Calculated properties

Calculations on FeB-type ZrGe with DFT-r2SCAN yield an atomic volume of 18.8 Å3/atom.
Calculations on SrAu2O2 (I41/amd) with DFT-r2SCAN yield an atomic volume of 17.5 Å3/atom.
Calculations on ScZrF7 (P42nm) with DFT-r2SCAN yield an atomic volume of 13.9 Å3/atom.
Calculations on Rb4Zr6SbTe11 (Pm) with DFT-r2SCAN yield an atomic volume of 35.8 Å3/atom.
With DFT-r2SCAN, we obtain for LuCu3S3 (R-3) an atomic volume of 17.0 Å3/atom.
With r2SCAN+rVV10, we obtain for TlHgCl3 (Pnma) an atomic volume of 26.8 Å3/atom.
Calculations on TlPd2Se3 (P-3m1) with r2SCAN+rVV10 yield an atomic volume of 22.5 Å3/atom.
When TlSbO3 (P6322) is measured, the volume is 17.40 Å³/atom (diffraction). With r2SCAN+rVV10, we obtain for TlSbO3 (C2/m) an atomic volume of 18.4 Å3/atom.
In experiments on ScOBr (Pmmn), the volume is 20.36 Å³/atom (293 K, diffraction). With r2SCAN+rVV10, we obtain for ScOBr (Pmmn) an atomic volume of 20.1 Å3/atom.
With DFT-PBE, we obtain for BaLaGa (Cmcm) an atomic volume of 39.3 Å3/atom.
With r2SCAN+rVV10, we obtain for Zr2SnC MAX phase (P63/mmc) an atomic volume of 17.9 Å3/atom.
Calculations on RhB (P-6m2) with DFT-r2SCAN yield an atomic volume of 10.4 Å3/atom.
Calculations on LaPt6B2 (P6/mmm) with DFT-r2SCAN yield an atomic volume of 16.9 Å3/atom.
Calculations on K2HfTeO6 (Fm-3m) with r2SCAN+rVV10 yield an atomic volume of 12.7 Å3/atom.
With DFT-r2SCAN, we obtain for InHf3N2 (P63/mmc) (treated as non-magnetic) an atomic volume of 15.0 Å3/atom.
Calculations on Sr4CdRe2O12 (P-1) with DFT-r2SCAN yield an atomic volume of 14.3 Å3/atom.